Computed values

[BEEF-vdW] Pd7ScGe2, slab cut parallel to the (100) plane, around 8 Å in thickness, indices relative to the ordered structure's axes, outermost Pd exchanged for Cu (remark: doubtful: the cells may differ in a second way, such as a distortion that only some of them made, so their differences needn't come from the stated change): work function Φ = 4.50 eV
[PBEsol] (001) η-Sn4Au surface [Ccce], film thickness 13.0 Å (remark: doubtful): density of electronic states g(E) within roughly 0.2 eV on either side of the Fermi level = 0.477 states/eV per atom
[SevenNet-l3i5 (machine-learned potential)] cubic BNbO4 [F-43m]: atomic volume = 18.7 Å3/atom; vs experiment: BNbO4 (I41/amd): volume = 8.81 Å³/atom (diffraction)
[HSE06] RbMgAgTe2 [I-4m2], (100) surface, 9.0 Å film: electron affinity (EA) = 2.54 eV
[PBEsol] (001) monoclinic Ta2Y2C3 surface [C2/m], film thickness 5.4 Å: E_surf = 2.11 J/m²
[HSE06] BaIn4Bi2 [P42/mnm]: calculated bandgap = 0.00 eV
[PBEsol] tetragonal Rh6NbHf [P4/mmm]: calculated bandgap = 0.00 eV
[rev-vdW-DF2] rhombohedral Ga2MnS4 [R3m], 2D slab, 2-layer (remark: doubtful): work function Φ = 5.77 eV
[PBEsol] orthorhombic AlNi5 [Pmmn]: isotropic aggregate VP = 6.372 km/s, shear sound speed (polycrystalline) = 3.346 km/s, elastic Debye temperature θD = 505.4 K
[PET-OMAD-S (machine-learned potential)] (001) tetragonal In8Mg surface [I4/mmm], film thickness 9.8 Å: E_surf = 0.47 J/m²
[PBEsol] trigonal ordered Mg0.375Zn0.625S0.625Te0.375 [P3m1], Ga replacing Zn (Ga_Zn) (site 5 of 5), 1-in-15 replacement (remark: doubtful): net spin magnetization integrated over the cell = 0.500 Bohr magnetons, maximum local spin moment = 0.101 Bohr magnetons
[r2SCAN] orthorhombic GaIr2Y5 [Fmmm], Hf replacing Y (Hf_Y) (3-fold site), 1-in-20 replacement: lattice parameter a = 10.86 Å, lattice constant b = 10.88 Å, lattice constant c = 13.15 Å, average of the 3 shortest interatomic distances from the doping site = 2.696 Å, relative change in mean atomic volume = -1.153 %
[r2SCAN] orthorhombic Ga3Ru2Ca [Cmcm], Pd replacing Ru (Pd_Ru), 1-in-8 replacement: lattice parameter a = 9.669 Å, lattice constant b = 7.802 Å, lattice constant c = 5.748 Å, average of the 8 shortest interatomic distances from the doping site = 2.641 Å, relative change in mean atomic volume = 0.189 %
[MGGAC] L10 IrNb, Ti replacing Nb (Ti_Nb), 1-in-16 replacement: density of electronic states g(E) within roughly 0.4 eV on either side of the Fermi level = 0.817 states/eV per atom
[HSE12s] (10-10) trigonal La2Sr surface [P-3m1], film thickness 13.1 Å: density of electronic states g(E) within roughly 0.2 eV on either side of the Fermi level = 1.403 states/eV per atom
[AM05] cubic Co4TaZr [F-43m]: density of electronic states g(E) within roughly 0.4 eV on either side of the Fermi level = 1.435 states/eV per atom, spin polarization around the Fermi energy = -18.57 %, maximum local spin moment = 0.501 Bohr magnetons
[HSEsol] (11-20) trigonal IrCuK2H6 surface [P-3m1], film thickness 8.4 Å: calculated direct band gap = 2.576 eV
[HSE06] (010) orthorhombic GdSeO3Cl surface [Pnma], film thickness 7.0 Å: magnetization M = 1.17 Bohr magnetons per atom
[r2SCAN] orthorhombic Ga2SrTe4 [Cccm]: heat of formation = -0.89 eV per atom
[r2SCAN] monoclinic Cu2Pd6Ge [C2/m], As replacing Ge (As_Ge), 1-in-4 replacement: lattice parameter a = 8.276 Å, lattice constant b = 3.987 Å, lattice constant c = 7.913 Å, average of the 12 shortest interatomic distances from the doping site = 2.732 Å, relative change in mean atomic volume = 0.302 %
[r2SCAN] rhombohedral ordered In0.5Al0.5N [R3m], neutral In-on-Al antisite defect (In_Al) (site 1 of 2), 32 atoms per supercell: calculated largest energy gap near the Fermi level = 0.857 eV, calculated occupied-unoccupied gap = 0.857 eV; vs experiment: In0.5Al0.5N (alloy, wurtzite, P63mc): optical gap = 2.56 eV (film, sputtered on sapphire, degenerate n-type 10^20-10^21 cm-3, Burstein-Moss shifted)
[HSE06] V2In [I4/mmm], (100) surface, 7.9 Å film: work function Φ = 3.44 eV
[GFN1-xTB (tight binding)] Si7C [I-42m], neutral C interstitial, 32-atom cell: calculated largest energy gap near the Fermi level = 0.541 eV, calculated occupied-unoccupied gap = 0.541 eV
[HSE06] BaHfS3 [Cmmm], Bi substituting for Hf, 1 in 6: calculated largest energy gap near the Fermi level = 1.643 eV, calculated occupied-unoccupied gap = 0.306 eV, net spin magnetization integrated over the cell = 1 Bohr magnetons, maximum local spin moment = 0.148 Bohr magnetons
[PET-OMat-S (machine-learned potential)] (11-20) trigonal In2Ag2MgSr surface [P-3m1], film thickness 9.4 Å: E_surf = 0.63 J/m²
[r2SCAN] rhombohedral SnNi5 [R32], neutral Ni-site vacancy (V_Ni) (next to 10 Ni and 2 Sn), 24 atoms per supercell: density of electronic states g(E) within roughly 0.4 eV on either side of the Fermi level = 1.128 states/eV per atom, spin polarization around the Fermi energy = -51.05 %, maximum local spin moment = 0.631 Bohr magnetons
[HSE06] tetragonal Ga3B4P7 [I-4m2], Al replacing B (Al_B) (site 1 of 2), x_Al = 25%: lattice parameter a = 3.535 Å, lattice constant c = 36.50 Å, average of the 4 shortest interatomic distances from the doping site = 2.302 Å, relative change in mean atomic volume = 8.618 %
[PBEsol] IrCo2Ni2Al5 [P4mm], (110) surface, 8.2 Å film: density of electronic states g(E) within roughly 0.2 eV on either side of the Fermi level = 0.498 states/eV per atom, maximum local spin moment = 0.000 Bohr magnetons
[PBEsol] trigonal Zn2MgSeTe2 [P3m1], neutral interstitial H (H_i), 24 atoms per supercell: calculated largest energy gap near the Fermi level = 0.849 eV, calculated occupied-unoccupied gap = 0.000 eV
[HSE06] W4B3, slab cut parallel to the (010) plane, thickness: approx. 8 Å: density of electronic states g(E) within roughly 0.2 eV on either side of the Fermi level = 0.417 states/eV per atom
[optB88-vdW] LaPd6Te2 [Cm], neutral Pd-on-Te antisite (5-fold site), 36-atom cell: density of electronic states g(E) within roughly 0.4 eV on either side of the Fermi level = 0.539 states/eV per atom
[r2SCAN] scheelite-type MoSrO4: lattice parameter a = 5.411 Å, lattice constant c = 11.98 Å; vs experiment: a = 5.383 Å (powder X-ray diffraction)